DFT results

1. SnCdCu₂Se₂S₂ in C2, no. 5: r²SCAN+rVV10 bulk elastic modulus 69 GPa
2. Hf₃GeN₂ in P6₃/mmc, no. 194: r2SCAN bulk elastic modulus 207 GPa
3. HfSr₄O₆ in R3̄c, no. 167: r2SCAN bulk elastic modulus 97 GPa
4. Mo₅As₄ in I4/m, no. 87: r2SCAN bulk elastic modulus 162 GPa
5. AlFe₅Si₄ in R3̄m, no. 166: r2SCAN bulk elastic modulus 264 GPa
6. IrSbSe₄ in C2/m, no. 12: r²SCAN+rVV10 bulk elastic modulus 32 GPa
7. TiGaSbO₆ in P4₂nm, no. 102: r2SCAN bulk elastic modulus 221 GPa
8. petedunnite (ZnCaSi₂O₆): r2SCAN bulk elastic modulus 118 GPa [measured: bulk modulus = 109.6 GPa (single crystal, high-pressure single-crystal X-ray diffraction)]
9. Pb15NiS48 in P1: r²SCAN+rVV10 bulk elastic modulus 19 GPa
10. GaRhHf in Pnma, no. 62: r2SCAN bulk elastic modulus 165 GPa
11. Ta₃HfC₄ in Pm3̄m, no. 221: LDA bulk elastic modulus 336 GPa
12. MnCd₁₆Hg₁₅O₁₆Se₁₆ in P1, no. 1: r2SCAN bulk elastic modulus 61 GPa
13. SnAl₂Ti₅ in I4/mmm, no. 139: r2SCAN bulk elastic modulus 116 GPa
14. Sc8V7WO32 in P1: r2SCAN bulk elastic modulus 159 GPa
15. LaCuO3 in R-3c: r2SCAN bulk elastic modulus 175 GPa
16. HfTl₂SeS₂ in P2₁/m, no. 11: r²SCAN+rVV10 bulk elastic modulus 37 GPa
17. Pd12Au6Sn in R-3: r2SCAN bulk elastic modulus 172 GPa
18. CsBSe₃ in P2₁/c, no. 14: r2SCAN bulk elastic modulus 15 GPa
19. Mn₁₃Ge₂ in P3̄m1, no. 164: r2SCAN bulk elastic modulus 83 GPa
20. PtCuSbS₂ in Cmc2₁, no. 36: r²SCAN+rVV10 bulk elastic modulus 110 GPa
21. Rh₃Sc₂Li in P3̄m1, no. 164: r2SCAN bulk elastic modulus 133 GPa
22. ErIrGa in Pnma: r2SCAN bulk elastic modulus 140 GPa
23. Tl4ZrS4 in P-1: r²SCAN+rVV10 bulk elastic modulus 28 GPa
24. Al2SiTe in P-4m2: r²SCAN+rVV10 bulk elastic modulus 60 GPa